| Compound | Symmetry | System | Functional | Remark | Result | expt. |
|---|---|---|---|---|---|---|
| beta-GaN | - | -0.8% uniaxial strain along [110] | PBEsol | - | V/N 11 A^3/atom | unstrained GaN (P63mc): volume 11.52 Å³/atom (diffraction) |
| InN2Sc | P3m1, trigonal | - | LDA | doubtful: it includes the strain energy of another functional's geometry | ΔH_f -1.3 eV per atom | - |
| AuCs2K3O2Te | P-4m2, tetragonal | on the lattice of K3Rb2AuO2Te | LDA | - | electron band mass 1.09 m₀ | - |
| GaGeMn6 | P-6m2, hexagonal | - | PBEsol | - | average DOS within approximately ±0.2 eV of the Fermi level 1.453 states/eV per atom; spin polarisation in the vicinity of the Fermi level 58.71 %; isotropic shear modulus μ (Hill approximation) 40.57 GPa; Young's modulus E in the Hill approximation 114.3 GPa; stiffness matrix element C11 264.1 GPa; stiffness matrix element C12 227.8 GPa | - |
| C4H5AsO4S | P-1 | - | rVV10 | - | V/N 12 A^3/atom | - |
| hcp Ni | P63/mmc, hexagonal | - | PBEsol+DMFT | - | largest long-lived d-shell local moment in the paramagnetic state 0.323 μB; highest instantaneous on-site magnetic moment of the d electrons 1.040 μB; quasiparticle mass enhancement factor m*/m_b 2.245 | - |
| Fe2MnPt | I-4m2, tetragonal | on the lattice of MoFe2Pt | PBEsol | - | average DOS within approximately ±0.2 eV of the Fermi level 1.814 states/eV per atom; Fermi velocity averaged over the Fermi surface 1.904 10⁵ m/s; spin polarisation in the vicinity of the Fermi level 13.76 %; highest spin magnetic moment among all atomic sites 2.414 μB; m_L (most magnetic element) 0.091 μB | - |
| corundum-type O3V2 | R-3c, rhombohedral | at 9 GPa | PBEsol | - | average DOS within approximately ±0.2 eV of the Fermi level 0.332 states/eV per atom; spin polarisation in the vicinity of the Fermi level 11.90 %; highest spin magnetic moment among all atomic sites 0.991 μB | O3V2 (R-3c) at ambient pressure: ordered moment 1.2 μB (for V) |
| Al5IrNiRu3 | P4mm, tetragonal | - | OFR2 | - | average DOS within approximately ±0.2 eV of the Fermi level 0.500 states/eV per atom | - |
| Au2Se3Si | Cmc21, orthorhombic | - | LDA | doubtful: it relaxed to a cell whose proportions differ from the given one's by over 8% | hole effective mass m_h* harmonically averaged over directions 0.537 m₀ | - |
| Hf2ReS3Se3 | Cm, monoclinic | - | HSE06+D3(BJ) | - | calculated band gap 0.0 eV | - |
| Cd5MgS4Te2 | P3m1, trigonal | - | BEEF-vdW | - | bulk modulus B_0 42 GPa | - |
| InPd | P6/mmm, hexagonal | - | SCAN+rVV10 | - | V/N 20 A^3/atom | - |
| Ag2Hf5Ta | P-4m2, tetragonal | +2.4% uniaxial strain along [001] | r²SCAN | - | V/N 20 A^3/atom | - |
| Xe | Fm-3m | - | LAK | - | photon energy at which the absorption coefficient reaches 10 μm⁻¹ 7.139 eV; reflectance R at λ = 589 nm 4.006 %; refractive index at 589 nm 1.500; imaginary part of the refractive index at 589 nm 0.000; refractive index at 193 nm 1.806; imaginary part of the refractive index at 193 nm 0.011 | Xe (solid, Fm-3m): refractive index 1.49 (40 K) |
| MgTe4Y2 | R-3m, rhombohedral | - | GW (G0W0@r2SCAN) | - | calculated lowest direct bandgap 2.816 eV | - |
| CaO6Pb2Ru | R-3, rhombohedral | +1.5% uniaxial strain along [1-100] | r²SCAN | - | average DOS within approximately ±0.2 eV of the Fermi level 0.205 states/eV per atom; spin polarisation in the vicinity of the Fermi level 98.04 %; highest spin magnetic moment among all atomic sites 1.336 μB; strain-induced change in total energy 1.025 meV/atom; uniaxial tensile stress (negative in compression) 1.583 GPa | - |
| LiHg2AlSe4 | I-4 | - | r²SCAN | - | θ_D^el 188.9 K | - |
| Ir6NiRu | Cmmm | -1.2% biaxial strain in the (001) plane | r²SCAN | - | unit-cell parameter a 5.324 Å; lattice constant b 7.524 Å; c-axis lattice parameter 5.423 Å; density ρ 20.07 g/cc; avg. NN distance r_NN 2.662 Å; d_min(Ru–first shell) 2.662 Å | - |
| Mo2NbO8W | P2/m, monoclinic | on the lattice of WMo2VO8 | PBEsol+DMFT | - | largest long-lived d-shell local moment in the paramagnetic state 0.385 μB; highest instantaneous on-site magnetic moment of the d electrons 1.696 μB; quasiparticle mass enhancement factor m*/m_b 1.298 | - |
| AgNi2Sn6 | C2/m, monoclinic | +0.75% biaxial strain in the (001) plane | r²SCAN | - | distance from nickel to the furthest atom in its first coordination sphere 2.846 Å; perpendicular strain ε_⊥ along the (001) normal -0.779 % | - |
| Si3Sn5 | P-4m2, tetragonal | - | PBEsol | - | bulk modulus B_0 55 GPa | - |
| C4H8N2O2Se | P-1, triclinic | at 1.5 GPa | HISS | - | calculated band gap 3.5 eV | - |
| AlHf2NbO8 | I-4m2, tetragonal | - | AM05 | - | hole effective mass m_h* harmonically averaged over directions 2.100 m₀ | - |
| MnRuV4 | P4/mmm, tetragonal | +4.5% shear strain between [100] and [001] | PBEsol | - | average DOS within approximately ±0.2 eV of the Fermi level 0.618 states/eV per atom; strain-induced change in total energy 7.621 meV/atom; tangential stress 4.399 GPa | - |
| GeHf2O8Si | I-4, tetragonal | - | SevenNet-0 (machine-learned potential) | - | ΔH_f -2.9 eV per atom | - |
| Ba2BiO6Ta | Pmm2, orthorhombic | -1% uniaxial strain along [010] | HSE06@PBE | - | calculated band gap 3.0 eV | Ba2BiO6Ta (R-3): band gap 3.2 eV (film, 40 nm, optical absorption) |
| C11SiSn2 | R3m, rhombohedral | - | PET-MAD-S 1.6 (machine-learned potential) | without LO-TO splitting | ω_max(Γ) 1301 cm^-1 | - |
| Al5Co2Ni | I4mm, tetragonal | -1.2% uniaxial strain along [100] | LDA | - | average DOS within approximately ±0.2 eV of the Fermi level 0.534 states/eV per atom | - |
| BaBi4CaCd2 | Imma, orthorhombic | - | r²SCAN | - | ΔH_f -0.6 eV per atom | - |
| BaMoS4 | I41/a, tetragonal | +1.6% biaxial strain in the (001) plane | HSE06 | - | unit-cell parameter a 6.560 Å; c-axis lattice parameter 16.20 Å; density ρ 3.445 g/cc; avg. NN distance r_NN 2.361 Å; d_min(S–first shell) 2.176 Å; distance from sulfur to the furthest atom in its first coordination sphere 2.176 Å | - |
| Ni2Rh7 | P-31m, trigonal | - | r²SCAN | - | V/N 13 A^3/atom | - |